DFT results

According to r2SCAN, K2MgSnO4 (I-4, #82) has a volume of 16.8 Å³/atom.
At the HSEsol level, Zn15SnSi16As16P16 (C2) shows a volume of 20.0 Å³/atom.
At the r2SCAN level, RhAsO4 (I41md) shows a volume of 10.0 Å³/atom.
At the r2SCAN level, Ta2GaC MAX phase (P63/mmc) (no spin) shows a volume of 14.2 Å³/atom.
At the r2SCAN+rVV10 level, Ca3Cu2Sn2P4 (P-3m1, #164) shows a volume of 21.5 Å³/atom.
According to r2SCAN+rVV10, Sc5Se4S (R-3m) has a volume of 19.6 Å³/atom.
According to r2SCAN, W26Os (Im-3m, #229) (no spin) has a volume of 15.8 Å³/atom.
At the r2SCAN level, Sc3Ge7 (Cmmm, #65) shows a volume of 18.1 Å³/atom.
According to r2SCAN+rVV10, InTa2Se4 (P63/mmc) has a volume of 22.0 Å³/atom.
At the r2SCAN+rVV10 level, AgIn16Nb15O48 (P1) shows a volume of 15.9 Å³/atom.
Experimentally, SrAg2Sn2 (I4/mmm) has a volume of 25.58 Å³/atom (diffraction). According to r2SCAN+rVV10, SrAg2Sn2 (I4/mmm, #139) has a volume of 25.2 Å³/atom.
According to r2SCAN, Sc5Cu2 (I4/mmm) has a volume of 20.6 Å³/atom.
At the r2SCAN+rVV10 level, BiZnO3 (R3, #146) shows a volume of 12.5 Å³/atom.
At the r2SCAN level, Fe4CoAl2 (R-3m, #166) shows a volume of 12.0 Å³/atom.
At the r2SCAN+rVV10 level, Ca4Cd3Pb (Im-3m, #229) shows a volume of 27.6 Å³/atom.
At the r2SCAN level, CaZnBi2 (P4/nmm, #129) shows a volume of 27.7 Å³/atom.
According to rev-vdW-DF2, InSbS (C2/m, #12) has a volume of 29.5 Å³/atom.
Experimentally, SiO2 (C2/c) has a volume of 12.67 Å³/atom (298 K, diffraction). According to r2SCAN+rVV10, moganite (SiO2) has a volume of 12.2 Å³/atom.
At the r2SCAN+rVV10 level, Sc3GeSe2 (Immm, #71) shows a volume of 20.4 Å³/atom.
At the B3LYP level, ordered ZnIn0.875Al0.125PS (R3m, #160) shows a volume of 23.6 Å³/atom.
According to r2SCAN+rVV10, Ga2Se5 (C2/m) has a volume of 24.9 Å³/atom.
According to r2SCAN, V3AsO (Cmcm, #63) has a volume of 12.7 Å³/atom.
According to r2SCAN, Li3LaPt2 (C2/m, #12) has a volume of 18.4 Å³/atom.
According to r2SCAN+rVV10, Cu2HgSnTe2Se2 (C2, #5) has a volume of 26.9 Å³/atom.